cubic As4O6: calculated and measured properties

Bulk modulus: calculated: r2SCAN 9 GPa; SevenNet-l3i5+D3(BJ) (machine-learned potential) 11.25 GPa; r2SCAN+rVV10 15 GPa; rev-vdW-DF2 14.3 GPa; r2SCAN+D3(BJ) 14.38 GPa; LDA 21.54 GPa | measured: 7 GPa (synchrotron powder XRD equation of state)
Band gap: calculated: G0W0 with spin-orbit coupling 6.61 eV; DD-r2SCANH with spin-orbit coupling 7.06 eV; r2SCAN 4.56 eV; evGW0 6.87 eV; rev-vdW-DF2 4.02 eV; r2SCAN+D4 4.57 eV; DD-RSH-CAM with spin-orbit coupling 6.96 eV; r2SCAN+rVV10 4.52 eV; r2SCAN+D3(BJ) 4.54 eV; PBE0 6.15 eV; LDA 3.86 eV; HSE06@PBE 5.36 eV; HSE06+D3 5.42 eV; HSE06 5.40 eV | measured: 4.0 eV (senarmontite type)
Cohesive energy: calculated: diffusion Monte Carlo on cohesion (with LDA's fixed nodes) 4.09 eV/atom; r2SCAN+rVV10 4.23 eV/atom; r2SCAN 4.11 eV/atom | measured: 4.1007 eV per atom (arsenolite, 0 K)